Computed values

## CuAl2-type Ta₂Ni
r2SCAN meta-GGA results
unit cell dimension a: 6.189 Å
lattice parameter c: 4.842 Å
density: 15.06 g cm⁻³
mean distance to the closest neighbouring atom: 2.556 Å
minimum nearest-neighbour distance: 2.421 Å
lab value: a = 6.216, c = 4.872 Å (diffraction)

## IrSn₂ in Fm3̄m
r2SCAN meta-GGA results
unit cell dimension a: 6.362 Å
lab value: a = 6.338 Å (fluorite type)

## PbTe₂ in Pa3̄
DFT-LDA results
calculated energy gap: 0.19 eV

## Sr₂NiPoO₆ in C2/m, Se incorporated on the O sublattice (5-fold site), 1 in 18
r2SCAN meta-GGA results
calculated E_LUMO − E_HOMO: 0.190 eV

## Sc₄Pt₃Ga in R3̄m, Si incorporated on the Ga sublattice, 1 in 4
HSE06 hybrid DFT results
electronic DOS in a window of about ±0.4 eV centered on the Fermi energy: 0.429 states/eV per atom

## ScNi2In in Fm-3m
r2SCAN meta-GGA results
electronic DOS in a window of about ±0.4 eV centered on the Fermi energy: 0.642 states/eV per atom

## Hf₃Zr₄VN₈ in R3̄m, neutral vacant Zr site (site 2 of 2), 32-atom cell
HSE06 hybrid DFT results
net spin magnetisation per cell: 5.105 μ_B
largest atomic spin magnetic moment: 2.055 μ_B

## V₂Te₃ in R3̄
HISS results
remark: not the ground state; doubtful
atomic volume: 26.3 Å³ per atom

## La₄Cu₄O₄SSe₃ in P4mm, neutral native S interstitial, 32-atom cell, from the pure elements
GGA-PBEsol results
energy of formation: 1.63 eV

## BaPtPdIn₂ in P4/nmm
OFR2 results
remark: doubtful: it includes the strain energy of another functional's geometry
heat of formation: -0.71 eV/atom

## Ti₂Ni₂Al in P4/mbm, (101)-oriented surface, 9.6 Å film
HSE06 hybrid DFT results
remark: doubtful: it includes the strain energy of another functional's geometry
specific surface energy: 2.21 J/m2

## Mg₂Cu₃Ga in P6₃/mmc, Sn incorporated on the Ga sublattice, 25% Sn
DFT-LDA results
remark: doubtful
electronic DOS in a window of about ±0.4 eV centered on the Fermi energy: 0.284 states/eV per atom

## La2Cu6P3 in P31m, neutral La interstitial, 33-atom cell
BEEF-vdW results
electronic DOS in a window of about ±0.4 eV centered on the Fermi energy: 0.345 states/eV per atom

## NbMo₂Se₄Te₂, Cr incorporated on the Mo sublattice (next to 6 Se) in a sheet, 1 in 6
r2SCAN meta-GGA results
⟨d⟩ from the doped site to its 6 NNs: 2.456 Å

## Pt₂AuCu₅ in I4/mmm, Co incorporated on the Cu sublattice (next to 8 Cu and 4 Pt), 1 in 20
r2SCAN meta-GGA results
unit cell dimension a: 5.467 Å
lattice parameter c: 7.130 Å
⟨d⟩ from the doped site to its 12 NNs: 2.668 Å
relative change in volume per atom: 0.158 %

## lithium aluminum selenide in I4̄2d, (110)-oriented surface, 10.3 Å film
HSEsol results
calculated energy gap: 3.57 eV
lab value: bulk LiAlSe2 (Pna21): band gap 3.6 eV (powder, optical band gap)

## YSc2AlN4 in Cmmm, P substituting for N (next to 1 Al, 4 Sc and 1 Y), 1 in 16
r2SCAN+SOC results
substitution energy: 3.30 eV

## Ge4Si3 in Imm2, In substituting for Si (site 6 of 6), 1 in 12
r2SCAN meta-GGA results
substitution energy: 0.77 eV

## Hf₃Ir₂CuAl₃ in P31m, In incorporated on the Ir sublattice, 1 in 6
r2SCAN meta-GGA results
substitution energy: 2.87 eV

## Pb2CGe in R3m, (11-20) surface, 6.1 Å film
DFT-LDA results
remark: doubtful: it includes the strain energy of another functional's geometry
specific surface energy: -0.06 J/m2

## CuGePSe in R3m, Sb incorporated on the Se sublattice, 1 in 13
DFT-LDA results
electronic DOS in a window of about ±0.4 eV centered on the Fermi energy: 0.249 states/eV per atom

## Pt₃Sn₄ in C2/m, (110)-oriented surface, 8.0 Å film
HSE06 hybrid DFT results
calculated energy gap: 0.00 eV

## MgLu₂TiO₆ in R3̄, (112̄0)-oriented surface, 8.1 Å film
HSE06 hybrid DFT results
electron affinity: 2.11 eV

## Hf₄GeSi in P4/mcc, (101)-oriented surface, 10.2 Å film
r2SCAN+rVV10+SOC results
remark: doubtful: it includes the strain energy of another functional's geometry
specific surface energy: 2.48 J/m2

## Cu3Au-type VIr₃, Sb incorporated on the vanadium sublattice, 1 in 8
optB88-vdW results
electronic DOS in a window of about ±0.4 eV centered on the Fermi energy: 0.642 states/eV per atom

## ZnCd5S5Se in P2
r2SCAN meta-GGA results
heat of formation: -0.83 eV/atom

## YbZn11 in I41/amd, In substituting for Zn (site 1 of 3), 1 in 22
HISS results
electronic DOS in a window of about ±0.4 eV centered on the Fermi energy: 0.168 states/eV per atom

## Sr3P2 in P-3m1, neutral H interstitial, 30-atom cell, P-rich
r2SCAN meta-GGA results
remark: doubtful: it relaxed to a cell whose proportions differ from the given one's by over 8%
energy of formation: 1.01 eV

## MgPdAuZn₅ in C2/m
r2SCAN meta-GGA results
remark: doubtful
MgPd₂Zn₅–MgAu₂Zn₅ mixing energy (Immm endmembers as reference): 6.981 meV per atom

## In6NPAs4 in Pm, Te substituting for As (site 2 of 4), 1 in 8
PET-OMAD-S+D3(BJ) (machine-learned potential) results
substitution energy: -0.14 eV

## ScPO₃ in R3m
r2SCAN meta-GGA results
remark: doubtful
orientationally averaged effective hole mass (harmonic average): 8.752 m₀

## SC16 gallium arsenide, Pb incorporated on the Ga sublattice, 1 in 16
WC results
remark: doubtful: it includes the strain energy of another functional's geometry
substitution energy: 1.22 eV